{"formula": "LaCu3Ni4O12", "sg": "No. 204", "xc": "r²SCAN", "ΔE for O2 release [eV per molecule]": 0.64, "first-step weight loss due to O2 release [%]": 2.5}
{"formula": "Pd3Cu21Ag2Au10", "sg": "No. 123", "xc": "r²SCAN", "formation energy per atom [eV per atom]": -0.06}
{"formula": "HfTi2Ni2", "sg": "C2/m", "case": "(001) surface, no spin", "xc": "r²SCAN", "vacuum work function [eV]": 3.91}
{"formula": "FeAlSi", "sg": "No. 43", "xc": "r²SCAN", "magnetic moment [Bohr magnetons per atom]": 0.33}
{"formula": "barium hafnium sulfide (BaHfS3)", "sg": "No. 62", "xc": "r²SCAN", "density [g/cm³]": 5.55, "ΔE vs. competing phases [meV atom⁻¹]": -23, "atomization energy per atom [eV per atom]": 5.59}
{"formula": "Sc2MnAl3", "sg": "No. 194", "xc": "r²SCAN", "density [g/cm³]": 3.52, "ΔE vs. competing phases [meV atom⁻¹]": -22, "atomization energy per atom [eV per atom]": 4.18, "D(E_F) [per eV per atom]": 0.55}
{"formula": "YIr3", "sg": "No. 194", "xc": "r²SCAN", "magnetic moment [Bohr magnetons per atom]": 0.00}
{"formula": "Sm2Ni2I", "sg": "No. 194", "xc": "a learned potential, on slabs that it relaxed and DFT didn't", "weighted surface energy ⟨γ⟩ from the Wulff construction (slabs optimised with an ML potential, not with DFT) [J/m²]": 0.76, "percentage area of the dominant form in the equilibrium habit, from slabs optimised with a machine-learned interatomic potential and not DFT [%]": 35, "flatness of the Wulff construction from slabs optimized with a machine-learned interatomic potential and not with DFT": 1.93, "Wulff shape elongation (MLIP-relaxed slabs, no DFT relaxation)": 1, "Wulff shape sphericity (MLIP-relaxed slabs, no DFT relaxation)": 0.89}
{"formula": "Al3TaN4", "sg": "No. 156", "xc": "r²SCAN", "shear modulus [GPa]": 128, "elastic modulus (E) [GPa]": 324}
{"formula": "BaZn2O3", "sg": "No. 71", "xc": "r²SCAN", "density [g/cm³]": 6.59, "ΔE vs. competing phases [meV atom⁻¹]": 23, "atomization energy per atom [eV per atom]": 4.28}
{"formula": "KBa3CaB3N6", "sg": "R-3m", "xc": "an estimate of Ce³⁺'s light (PBEsol ΔSCF and a learned potential's force constants)", "Ce(III) luminescence Stokes shift (est.) [eV]": 0.29, "estimated bandwidth of each component of the Ce³⁺ emission doublet at room temperature [meV]": 222}
{"formula": "Y5Pd2Cu2", "sg": "I4/mmm", "xc": "r²SCAN", "remark": "the magnetic order is undecided", "highest magnetic moment on any atom [μ_B]": 0.24, "spontaneous magnetization [T]": 0.07, "absolute DOS spin polarization at E_F [%]": 13, "ferromagnetic stabilization energy relative to the lowest competing magnetic order [meV per magnetic atom]": 5}